{"formula": "BiCs₄Br₃", "sg": "C2/m", "xc": "HSE06+D3", "volume [Å³/atom]": 40.6}
{"formula": "Fe₂Ba₂O₅", "sg": "C2/m", "xc": "r2SCAN+U", "volume [Å³/atom]": 15.3}
{"formula": "PbSrKr₂F₆", "sg": "Fm-3m", "xc": "r2SCAN meta-GGA", "volume [Å³/atom]": 19.0}
{"formula": "V₂BeO₆", "sg": "I4/mmm", "xc": "r2SCAN meta-GGA", "volume [Å³/atom]": 22.7}
{"formula": "OsSrLi₃N₃", "sg": "R-3", "xc": "r2SCAN meta-GGA", "volume [Å³/atom]": 12.2}
{"formula": "Os₃W₂V₃", "sg": "R-3m", "xc": "r2SCAN meta-GGA", "volume [Å³/atom]": 14.2}
{"formula": "Sc₂Y₂Ba₃O₉", "sg": "R-3", "xc": "GGA-PBE", "volume [Å³/atom]": 15.8}
{"formula": "VCr₂N₃", "sg": "R-3m", "xc": "GGA-PBE", "volume [Å³/atom]": 8.3}
{"formula": "VOF", "sg": "P2₁/c", "xc": "GGA-PBE", "volume [Å³/atom]": 11.2}
{"formula": "NaB3O5", "sg": "C2221", "case": "no spin", "experimental value": "NaB3O5 (P21/c): volume = 11.12 Å³/atom (diffraction)", "xc": "r2SCAN+rVV10", "volume [Å³/atom]": 9.4}
{"formula": "SbB₃S₆", "sg": "P-1", "xc": "r2SCAN meta-GGA", "volume [Å³/atom]": 27.8}
{"formula": "Sc3TiNi2", "sg": "Fd-3m", "xc": "r2SCAN meta-GGA", "volume [Å³/atom]": 17.3}
{"formula": "IrNiCo₂Fe₄", "sg": "P4/mmm", "xc": "r2SCAN meta-GGA", "volume [Å³/atom]": 12.1}
{"formula": "lautite (CuAsS)", "experimental value": "volume = 19.37 Å³/atom (diffraction)", "xc": "GGA-PBE", "volume [Å³/atom]": 19.9}
{"formula": "CuLu₂PS₂", "sg": "C2", "xc": "r2SCAN meta-GGA", "volume [Å³/atom]": 20.3}
{"formula": "AgAuBr3Cl", "sg": "Cc", "xc": "r2SCAN+rVV10", "volume [Å³/atom]": 27.0}
{"formula": "VCuFr₂S₄", "sg": "Fddd", "xc": "r2SCAN+rVV10", "volume [Å³/atom]": 29.8}
{"formula": "GdSr₂TlTe₄", "sg": "I4/mmm", "xc": "r2SCAN meta-GGA", "volume [Å³/atom]": 36.2}
{"formula": "WNbI₂Cl₄", "sg": "P-1", "xc": "r2SCAN+U+rVV10", "volume [Å³/atom]": 29.6}
{"formula": "VLiH₂", "sg": "P4/mmm", "case": "spin polarisation off", "xc": "r2SCAN meta-GGA", "volume [Å³/atom]": 8.1}
{"formula": "Cs3AuPb2Ge2", "sg": "Pmmn", "xc": "r2SCAN+rVV10", "volume [Å³/atom]": 38.8}
{"formula": "Na2CoMnO4", "sg": "Imma", "xc": "r2SCAN meta-GGA", "volume [Å³/atom]": 9.8}
{"formula": "tetragonal CoSr₂TlO₅", "xc": "r2SCAN meta-GGA", "volume [Å³/atom]": 13.5}
{"formula": "L12 Al₃Gd", "xc": "r2SCAN meta-GGA", "volume [Å³/atom]": 19.3}
{"formula": "CoNaH₄", "sg": "Cmcm", "xc": "GGA-PBE", "volume [Å³/atom]": 8.1}
{"formula": "arsenopyrite-type CoSb₂", "xc": "r2SCAN meta-GGA", "volume [Å³/atom]": 20.1}
{"formula": "VTaScB₆", "sg": "P-6m2", "case": "spin polarisation off", "xc": "r2SCAN meta-GGA", "volume [Å³/atom]": 8.9}
{"formula": "AsHBr₂", "sg": "P2₁/c", "xc": "r2SCAN+D4", "volume [Å³/atom]": 24.5}
{"formula": "Mo₂FeCsO₈", "sg": "P-3", "xc": "r2SCAN+U", "volume [Å³/atom]": 18.4}
{"formula": "AgFeSe2", "sg": "Pna21", "xc": "r2SCAN meta-GGA", "volume [Å³/atom]": 24.1}
{"formula": "SrPd2Ge2", "sg": "I4/mmm", "xc": "GGA-PBEsol", "volume [Å³/atom]": 19.4}
{"formula": "CdBiO₃", "sg": "P2₁/c", "xc": "r2SCAN+D4", "volume [Å³/atom]": 13.9}